Simulation summary

Formula & Space group & System & Functional & Remark & Highest zone-center phonon frequency [cm-1] & experiment \\
\hline
zinc germanium nitride & P3m1, trigonal & - & GGA-PBEsol & without LO-TO splitting & 766 & ZnGeN2 (Pna21): highest zone-centre phonon 785.9 cm⁻¹ (single crystal, polarized micro-Raman) \\
PtPdSi2 & P21/m & -1% biaxial strain in the (010) plane & GGA-PBEsol & without LO-TO splitting & 396 & - \\
epsilon-FeSi & P213 & - & PET-OMAD-S (machine-learned potential) & without LO-TO splitting & 467 & highest zone-centre phonon 454 cm⁻¹ (cubic B20, single crystal, 4 K, far-infrared reflectivity) \\
MgBe2As2 & P-3m1 & - & GGA-PBEsol & without LO-TO splitting & 480 & - \\
GeSi & I-4m2, tetragonal & +3% uniaxial deformation along [110] & Tersoff (force field) & without LO-TO splitting & 501 & Si0.5Ge0.5 (diamond-type random alloy, Fd-3m): highest zone-centre phonon 490 cm⁻¹ (film, 300 K, Raman scattering) \\
B2 cobalt aluminide & - & - & PBE+SOC & without LO-TO splitting & 327 & - \\
CNZr2 & P4/mmm, tetragonal & +2.25% uniaxial deformation along [100] & vdW-DF-cx & without LO-TO splitting & 527 & - \\
MoRuV2 & Fm-3m, cubic & - & r²SCAN & without LO-TO splitting & 255 & - \\